Computed values

SiGe [Ama2], +2% uniaxial strain along [010]; MACE-MPA-0 (machine-learned potential); volume per atom 22 Å³/atom
NaBiSSe [I41md], -0.5% biaxial strain in the (110) plane; PET-OMAD-S+D3(BJ) (machine-learned potential); volume per atom 23 Å³/atom
trigonal TaSn2Se6 [P-3m1], on the lattice of VSn2Se6; PBE+D3(BJ); N(E) within ~0.2 eV of E_F 0.264 states/eV per atom
CaCdAsCl [Pmm2], at 1 GPa; r2SCAN; density ρ 4.454 g/cm³; avg. NN distance r_NN 2.649 Å; average distance from the Cl site to its 4 nearest neighbors 2.793 Å
trigonal magnesium antimonide; r2SCAN; density ρ 4.014 g/cm³; avg. NN distance r_NN 2.879 Å; unit-cell parameter a 4.568 Å; unit-cell edge length c 7.244 Å; average distance from the Sb site to its 7 nearest neighbors 2.962 Å [observed: density = 3.99 g/cm³, a = 4.573, c = 7.229 Å (trigonal A-type La2O3 structure, 298 K)]
orthorhombic CdHg4STe4 [Imm2]; MACE-MPA-0+D3(BJ) (machine-learned potential) (remark: without LO-TO splitting); highest-frequency Γ mode without LO–TO splitting 222 cm⁻¹
Ge2SSe [Pmn21], +1.2% shear strain between [100] and [001]; mBJ; calculated energy gap 1.4 eV [observed: unstrained Ge2SSe (alloy, Pnma): band gap = 1.38 eV (polarised absorption and photoreflectance)]
trigonal GaSc2H9 [P-3m1]; PET-OMat-S (machine-learned potential); heat of formation 0.0 eV per atom
monoclinic WMo2Pt6 [C2/m], -0.8% uniaxial strain along [001]; PBEsol; calculated energy gap 0.0 eV
trigonal Mg4SnSiO8 [P3m1]; SevenNet-l3i5 (machine-learned potential); volume per atom 12 Å³/atom
monoclinic TaNbAl6 [C2/m], +1.2% biaxial strain in the (001) plane; PBEsol; N(E) within ~0.4 eV of E_F 0.175 states/eV per atom; energy difference ΔE with respect to the unstrained lattice 3.820 meV/atom; avg. in-plane stress (+ = tension) 3.315 GPa
SnPt4Se10, 2D sheet, +1% biaxial strain in its plane; GFN1-xTB (tight binding); energy difference ΔE with respect to the unstrained lattice 1.789 meV/atom; average in-plane stress (tensile positive) 0.711 N/m
3C-SiC [F-43m]; MEAM (force field); total energy with respect to the R3m structure -3.35 meV/atom
trigonal Ba2SrHf3O9 [P-3m1]; WC; harmonic average of the effective mass of holes over crystal directions 1.206 m0
monoclinic FeMoSi2 [P21], +1% biaxial strain in the (001) plane; PBEsol; N(E) within ~0.2 eV of E_F 0.784 states/eV per atom; degree of spin polarisation around E_F 4.95 %; maximum spin magnetic moment on a single atom 0.361 μ_B; energy difference ΔE with respect to the unstrained lattice 2.430 meV/atom; avg. in-plane stress (+ = tension) 3.212 GPa
hexagonal-diamond germanium, -0.8% biaxial strain in the (10-10) plane; LDA (remark: doubtful: the k-mesh, or the interpolation on it, may be too coarse; without LO-TO splitting); highest-frequency Γ mode without LO–TO splitting 303 cm⁻¹ [observed: unstrained Ge (4-layer polytype, P63/mmc): highest zone-centre phonon = 299 cm⁻¹ (powder, Raman)]